Calculations on Br$_{2}$ClCsPb (P4/mmm, No. 123) (biaxially strained by +1.6% in the (100) plane) with WC yield an atomic volume of 40 Å3/atom.
With PET-OMat-S (machine-learned potential), we obtain for Cr$_{2}$MoN$_{4}$W (P3m1, No. 156) an atomic volume of 9 Å3/atom.
Calculations on AlGaO$_{6}$Rb$_{6}$ (Cm, No. 8) ((001) biaxial strain, ε$_{∥}$ = -3.6%, ε$_{⊥}$ = 0) with DFT (PBE) (remark: doubtful) yield a hole effective mass m$_{h}$* harmonically averaged over directions of 6.914 m_0.
With DFT (PBE), we obtain for a 2D sheet of Hf$_{2}$S$_{3}$Se$_{3}$Sn (remark: doubtful) an E$_{vac}$ − E$_{CBM}$ of 5.5 eV.
With DFT (PBE), we obtain for cubic O$_{2}$Zr a calculated smallest valence-to-conduction band gap at the same k-point of 3.754 eV. Experiment gives O2Zr (monoclinic, P21/c) a smallest direct gap of 5.3 eV (electron energy loss spectroscopy).
With Stillinger-Weber (force field), we obtain for HgS$_{2}$Zn (P6$_{3}$mc, No. 186) (+2.4% [11-20] uniaxial strain) an atomic volume of 22 Å3/atom.
With MEAM (force field), we obtain for Co$_{2}$Mn$_{3}$Ni$_{7}$ (P2/m, No. 10) a G$_{VRH}$ of 73.63 GPa, an aggregate Young's modulus Y (VRH) of 194.4 GPa, an isotropic Poisson ratio (VRH) of 0.320, a longitudinal acoustic velocity (polycrystalline average) of 5.718 km s⁻¹, a polycrystalline shear wave velocity of 2.941 km s⁻¹ and a Debye temperature (elastic) of 437.3 K.
With DFT (r2SCAN), we obtain for GeRu$_{4}$Si$_{3}$ (R3, No. 146) (+1.5% [0001] uniaxial strain) a calculated band gap of 0.2 eV.